Calculated properties

NaBiTi2O6 [P4mm], at 4 GPa by GGA-PBE => calculated electronic band gap 2.4 eV [lab value: Na0.5Bi0.5TiO3 (alloy, R3c) at ambient pressure: optical gap 3.03 eV (ceramic, UV-visible)]
alpha-rhombohedral boron, shear strain of +2.4% between the [1$\bar{1}$00] and [0001] directions by WC => calculated electronic band gap 1.3 eV [lab value: unstrained B (phase not stated): band gap 1.55 eV (298 K)]
MoTe$_4$Br, 2D form, +2% in-plane uniaxial strain perpendicular to the shortest lattice vector, other dimensions fixed by GGA-PBEsol => calculated electronic band gap 1.0 eV
InBNAs [P3m1] by HSE06 => calculated electronic band gap 0.0 eV
cubic lanthanum dihydride by PW91 => calculated electronic band gap 0.0 eV [lab value: band gap 0 eV (metallic, no gap)]
GeSi5N8 [Pm] by HSE06+D3(BJ) => calculated electronic band gap 5.7 eV
GaAlAs$_2$ [P3m1] by r2SCAN+SOC => calculated electronic band gap 1.1 eV
PbCdSSe [P$\bar{6}$m2] by rev-vdW-DF2 => calculated electronic band gap 0.0 eV
Sr2SeSO2 [Cc] by GGA-PBE => calculated electronic band gap 1.2 eV
In2GaAlP4 [I-4], -1% biaxial strain in the (100) plane by PBE0@PBE => calculated electronic band gap 2.9 eV [lab value: unstrained Al0.25Ga0.25In0.5P (alloy, F-43m): band gap 2.25 eV (disordered alloy, at direct-indirect crossover composition)]
MgZnSe$_2$ [P3m1], biaxially strained by -1.6% in the (0001) plane by GGA-PBEsol => calculated electronic band gap 1.6 eV
In$_2$Ga$_3$AlP$_6$ [Cm], +1.5% axial strain in the [010] direction by PBE0@PBE => calculated electronic band gap 2.6 eV